Computed values

## pyrite-type SnO2 (space group Pa-3), Mo substituting for Sn, 12.5% Mo
AM05 results
remark: doubtful: the moment doesn't fit the electron count, so bands are partly filled on this k-mesh
computed largest energy gap near the Fermi level: 0.864 eV
computed energy gap between occupied and unoccupied states: 0.000 eV
lab value: undoped SnO2 (tetragonal, P42/mnm): band gap = 3.6 eV

## Cd2Zn2S3Se (space group No. 38)
HISS results
computed largest energy gap near the Fermi level: 2.515 eV
computed energy gap between occupied and unoccupied states: 2.515 eV

## wurtzite-stannite Cu2CdSiS4, Co-on-Cd substitution (Co_Cd), 1 of 4 replaced
HSE06 results
computed largest energy gap near the Fermi level: 2.268 eV
computed energy gap between occupied and unoccupied states: 2.268 eV
net spin magnetisation per cell: 3 Bohr magnetons
maximum local spin moment: 2.592 Bohr magnetons
lab value: undoped Cu2CdSiS4 (orthorhombic, Pmn21): band gap = 2.45 eV

## Ba2SiSe4 (space group No. 40), neutral Ba vacancy (V_Ba) (8-fold site), 28-atom supercell
PBE0 results
remark: doubtful: a label or description may not fit the structure that was computed
computed largest energy gap near the Fermi level: 2.440 eV
computed energy gap between occupied and unoccupied states: 0.000 eV
net spin magnetisation per cell: 1.999 Bohr magnetons
maximum local spin moment: 0.401 Bohr magnetons

## ScAgSe2 (space group No. 160)
DSH results
computed largest energy gap near the Fermi level: 2.128 eV
computed energy gap between occupied and unoccupied states: 2.128 eV

## LaBiAl2O6 (space group No. 146)
PBE0-1/3 results
computed largest energy gap near the Fermi level: 6.058 eV
computed energy gap between occupied and unoccupied states: 6.058 eV

## w-AlN, Sb-on-Al substitution (Sb_Al), 1 of 36 replaced
LDA results
computed largest energy gap near the Fermi level: 2.151 eV
computed energy gap between occupied and unoccupied states: 2.151 eV
lab value: undoped AlN (2H, P63mc): band gap = 6.05 eV (direct)

## Ba3Y4O9 (space group No. 146)
HSE06 results
computed largest energy gap near the Fermi level: 4.944 eV
computed energy gap between occupied and unoccupied states: 4.944 eV
lab value: band gap = 5.59 eV (powder, diffuse reflectance)

## In3GaTe2Se2 (space group R3m)
TPSSh results
computed largest energy gap near the Fermi level: 0.490 eV
computed energy gap between occupied and unoccupied states: 0.490 eV

## Cd2HgSeTe2 (space group C2)
r²SCAN results
computed largest energy gap near the Fermi level: 0.734 eV
computed energy gap between occupied and unoccupied states: 0.734 eV

## Sr3Sn2O7 (space group No. 63)
DD-PBE0 results
computed largest energy gap near the Fermi level: 4.983 eV
computed energy gap between occupied and unoccupied states: 4.983 eV

## RbTl3I4 (space group No. 65), neutral Tl-on-Rb antisite (Tl_Rb), 32-atom supercell
HSE06 results
computed largest energy gap near the Fermi level: 2.789 eV
computed energy gap between occupied and unoccupied states: 2.789 eV

## Y2Sc2In3N7 (space group No. 160), neutral In vacancy (V_In) (site 1 of 3), 42-atom supercell
PBEsol results
remark: doubtful: it relaxed to a cell whose proportions differ from the given one's by over 8%
computed largest energy gap near the Fermi level: 1.362 eV
computed energy gap between occupied and unoccupied states: 0.000 eV

## chalcopyrite AgGaS2 (space group No. 122)
HSE06 results
computed largest energy gap near the Fermi level: 2.272 eV
computed energy gap between occupied and unoccupied states: 2.272 eV
lab value: band gap = 2.64 eV (300 K, direct, absorption)

## Na2ScO6I (space group R-3), Br substituting for I, 1 in 4
r²SCAN results
computed largest energy gap near the Fermi level: 1.572 eV
computed energy gap between occupied and unoccupied states: 1.572 eV

## In6GaP7 (space group No. 146)
HSE06 results
computed largest energy gap near the Fermi level: 1.508 eV
computed energy gap between occupied and unoccupied states: 1.508 eV